Computed values

| compound | space group | system | method | V/N [Å³/atom] | measured |
|---|---|---|---|---|---|
| LaCoN3 | P4mm | no spin | r²SCAN | 12.0 | - |
| Pd2InTe | P-6m2 | - | r²SCAN | 20.7 | - |
| Fe2Ni9Sb | P4/mmm | - | r²SCAN | 11.5 | - |
| Fe3Pb | Pmmn | - | r²SCAN | 15.4 | - |
| Ho4Rh7Ge6 | Im-3m | - | r²SCAN | 16.9 | - |
| LiCuO | I4/mmm | - | r²SCAN | 11.2 | volume = 11.50 Å³/atom (diffraction) |
| pyrochlore thallium iridate | - | - | r²SCAN | 12.2 | - |
| Lu3Os3Ga8Sb | Pm-3m | - | r²SCAN | 17.2 | - |
| O3-NaVO2 | - | - | r²SCAN | 10.3 | - |
| ScCoSi | Pnma | - | GGA-PBEsol | 14.2 | - |
| AgGe2Te3 | P-1 | - | r2SCAN+rVV10 | 29.6 | - |
| lithium vanadium pyrophosphate | P21 | - | r2SCAN+rVV10 | 11.6 | - |
| stibioclaudetite (SbAsO3) | - | - | HSE06+D3 | 15.5 | volume = 16.22 Å³/atom (diffraction) |
| Li2HgSiTe4 | I-42m | - | r2SCAN+rVV10 | 29.9 | - |
| Sr2Sc2(B2O5)(BO3)2 | P-1 | - | r2SCAN0 | 11.5 | volume = 11.60 Å³/atom (diffraction) |
| BiAlTeO6 | P312 | - | r²SCAN | 12.4 | - |
| PbCuAsO4 | P2/c | - | r2SCAN+U+rVV10 | 15.9 | - |
| Cs2IrOCl5 | Cmcm | - | r²SCAN | 28.8 | - |
| Mg2HgSeS2 | Cmc21 | - | r2SCAN+rVV10 | 24.5 | - |
| Cu4NiS4 | I-42m | - | r²SCAN | 16.3 | - |
| Y2W2O9 | P21/c | - | HSE | 12.1 | - |
| Ti2HgN | P63/mmc | - | r²SCAN | 14.2 | - |
| MgFeVMo3O14 | P21 | - | r2SCAN+U | 14.7 | - |
| Sr2GaSbO6 | I4/m | - | r2SCAN+U | 12.2 | - |